First-principles data

G0W0+BSE predicts that elpasolite CuKCs2F6 (-2.4% (111) biaxial strain) has a binding energy of the lowest direct exciton of 4.900 eV and an energy of the lowest bright exciton of 4.774 eV. HSE06+BSE gives hexagonal boron nitride in #187 (uniaxial ε_[0001] = +1.5%, ε_⊥ = 0) a binding energy of the lowest direct exciton of 0.718 eV, an energy of the lowest bright exciton of 5.107 eV and a refractive index at 589 nm with excitons of 2.168. When unstrained BN (hexagonal, P63/mmc) is measured, the exciton binding energy is 150 meV (approximate). When unstrained BN (phase not stated) is measured, the refractive index is 2.117 (at 589 nm, cation coordination 4, mean if anisotropic). HSE06+BSE predicts that monoclinic tricalcium tungstate in #12 (+1.5% uniaxial strain parallel to [100]) has a binding energy of the lowest direct exciton of 1.166 eV, an energy of the lowest bright exciton of 4.003 eV and a refractive index at 589 nm with excitons of 2.175. HSE06+BSE gives YSI in Pmmn a binding energy of the lowest direct exciton of 0.549 eV and a refractive index at 589 nm with excitons of 2.438. HSE06+BSE gives orthorhombic VLiMgO4 in #63 (pressurized to 10 GPa) a binding energy of the lowest direct exciton of 1.864 eV, an energy of the lowest bright exciton of 3.570 eV and a refractive index at 589 nm with excitons of 2.000. HSE06+BSE predicts that rhombohedral LiKF2 in #166 has a binding energy of the lowest direct exciton of 2.488 eV, an energy of the lowest bright exciton of 4.920 eV and a refractive index at 589 nm with excitons of 1.405. HSE06+BSE gives SrCa2F6 in P-31m (-0.8% biaxial strain in the (0001) plane) a binding energy of the lowest direct exciton of 1.601 eV, an energy of the lowest bright exciton of 7.291 eV and a refractive index at 589 nm with excitons of 1.488. G0W0+BSE gives beta-barium hexafluorozirconate (-1.5% (001) biaxial strain) a binding energy of the lowest direct exciton of 2.410 eV, an energy of the lowest bright exciton of 9.178 eV and a refractive index at 589 nm with excitons of 1.547. HSE06+BSE predicts that monoclinic SrLiNaBr4 in #8 (pressurized to 3 GPa) has a binding energy of the lowest direct exciton of 0.743 eV and a refractive index at 589 nm with excitons of 1.971. HSE06+BSE gives monoclinic TiRbKF4Cl2 in #8 a binding energy of the lowest direct exciton of 2.607 eV and an energy of the lowest bright exciton of 2.814 eV. HSE06+BSE gives monoclinic calcium tungstate in #13 (-0.8% (100) biaxial strain) a binding energy of the lowest direct exciton of 1.391 eV, an energy of the lowest bright exciton of 4.304 eV and a refractive index at 589 nm with excitons of 2.125. When unstrained CaWO4 (tetragonal, I41/a) is measured, the refractive index is 1.9263 (at 589 nm, 302 K). HSE06+BSE gives titanium dioxide(B) (+1.5% uniaxial strain parallel to [001]) a binding energy of the lowest direct exciton of 0.530 eV, an energy of the lowest bright exciton of 4.031 eV and a refractive index at 589 nm with excitons of 2.452. Measurements on TiO2 (P42/mnm) find an exciton binding of 0.004 eV (by wavelength-modulated optical absorption, on a single crystal). Measurements on unstrained TiO2 (phase not stated) find a refractive index of 2.7 (in the visible). HSE06+BSE predicts that orthorhombic bismuth trifluoride in #63 has a binding energy of the lowest direct exciton of 0.708 eV, an energy of the lowest bright exciton of 5.950 eV and a refractive index at 589 nm with excitons of 2.005. Experiment gives BiF3 (phase not stated) a refractive index of 1.74 (at 589 nm). HSE06+BSE gives BaHfP2O8 in P-3m1 a binding energy of the lowest direct exciton of 1.272 eV, an energy of the lowest bright exciton of 5.449 eV and a refractive index at 589 nm with excitons of 1.738. HSE06+BSE gives tetragonal NOClF4 in #108 (pressurized to 3 GPa) a binding energy of the lowest direct exciton of 1.274 eV, an energy of the lowest bright exciton of 2.622 eV and a refractive index at 589 nm with excitons of 2.063. HSE06+BSE predicts that rhombohedral strontium carbonate in #160 (-1.5% (11-20) biaxial strain) has a binding energy of the lowest direct exciton of 2.170 eV and a refractive index at 589 nm with excitons of 1.769. Measurements on unstrained SrCO3 (Pnma) find a refractive index of 1.61 (at 589 nm).